Computed values

## YAuAgAl in F-43m, (110) face, film 4.8 angstroms in thickness
optB88-vdW results
remark: doubtful
DOS within ~0.2 eV of EF: 0.588 states/eV per atom

## PbN3Br in Pnma
PET-MAD-S 1.6 (machine-learned potential) results
heat of formation: -0.1 eV/atom

## TiCu2Al4 in R3m, (11-20) face, film 7.0 angstroms in thickness
r2SCAN+rVV10 results
electron work function: 4.0 eV

## Ti5CrC2N4 in P1, V_Ti^× defect (site 1 of 5), 24-atom host supercell, chemical potentials taken from the elemental phases
PET-OMat-S (machine-learned potential) results
defect formation enthalpy ΔHf: 4.9 eV

## CoNiZn2 in Fm-3m, (110) face, film 6.0 angstroms in thickness
vdW-DF2 results
total magnetic moment per atom: 0.2 Bohr magnetons per atom

## Hf2NiAl3 in R-3m, neutral Hf vacancy, 24-atom cell, from the pure elements
r2SCAN results
defect formation enthalpy ΔHf: 2.7 eV

## Ga4Al2P3Sb3 in Pm, Si_Ga defect (next to 1 P and 3 Sb), substituted fraction x = 1/8
PBEsol results
remark: doubtful
energy of substitution: 0.8 eV

## Hg2ZnSe3 in P3m1, V_Hg^× defect (site 1 of 2), calculated in a cell of 24 atoms
LDA results
largest local magnetic moment (spin contribution): 0.018 Bohr magnetons

## Ni5AsTe2 in I4/mmm, two-dimensional crystal, 1-layer
rev-vdW-DF2 results
remark: doubtful: it includes the strain energy of another functional's geometry
heat of formation: -0.1 eV/atom

## GdNbO4 in P2/c, (010) face, film 10.9 angstroms in thickness
PBEsol results
E_surf: 1.4 J/m²

## Rh6Al2B in Fm-3m, (111) face, film 13.5 angstroms in thickness
MACE-MPA-0 (machine-learned potential) results
E_surf: 2.0 J/m²

## YSc6InSiN7 in P1, far pair
PBEsol results
remark: doubtful: the reference from which the result counts may be unsound
pair association energy (negative favors association): -1.975 eV

## Lu2PbCl2 in R-3m, two-dimensional crystal, 1-layer
HSE03 results
theoretical lowest direct band-gap energy E_dir: 0.964 eV

## CuAu-ordered GaP0.5As0.5, Si_Ga defect, 25% Si-doped, under +1% (001) epitaxial strain
r2SCAN results
theoretical max. energy gap near EF: 1.188 eV
theoretical ε(lowest unoccupied) − ε(highest occupied): 0.000 eV
experiment: undoped GaP0.5As0.5 (alloy, F-43m): band gap 2.0 eV (300 K)

## orthorhombic perovskite YInO3
PBEsol results
lowest optical phonon frequency at Γ (imaginary shown as negative): 28.80 1/cm

## Fe4Pt3Pd2 in C2/m, (001) surface, 15.3 Å film
vdW-DF-C09 results
DOS within ~0.2 eV of EF: 0.882 states/eV per atom
electron spin polarization in an energy window around EF: -64.14 %
largest local magnetic moment (spin contribution): 3.215 Bohr magnetons

## OsTe2 in Pnnm, (010) surface, 9.6 Å film
r2SCAN results
E_surf: 1.2 J/m²

## TaMo in C2/m, (010) face, film 6.8 angstroms in thickness
PBEsol results
E_surf: 3.1 J/m²

## Y5Ir2Ga in Fmmm, Hf_Y defect (3-fold site), substituted fraction x = 1/20
r2SCAN results
lattice parameter a: 10.86 Å
lattice parameter b: 10.88 Å
c lattice constant: 13.15 Å
mean distance between the dopant and its 3 nearest neighbours: 2.696 Å
relative change in volume per atom: -1.153 %

## Cs2K4I5Br in Amm2
AM05 results
remark: doubtful: it includes the strain energy of another functional's geometry
formation energy referenced to the I4/mmm phases of CsK2Br3 and CsK2I3: 7.539 meV/atom

## Rb2TaF2Br4 in C2/m, Cl_Br defect (site 2 of 2), substituted fraction x = 1/16
PBEsol results
energy of substitution: -0.4 eV

## CdHg2ZnS4 in I-42m, Sb_S defect, substituted fraction x = 1/16
DD-PBE0 results
remark: doubtful
total spin moment per cell: 1 Bohr magnetons

## MgSc4Ag5 in P4/mmm, (110) face, film 9.4 angstroms in thickness
PBEsol results
E_surf: 1.2 J/m²

## Ag2CuSbTe4 in I-42m
SevenNet-l3i5 (machine-learned potential) results
average volume per atom: 32 Å3/atom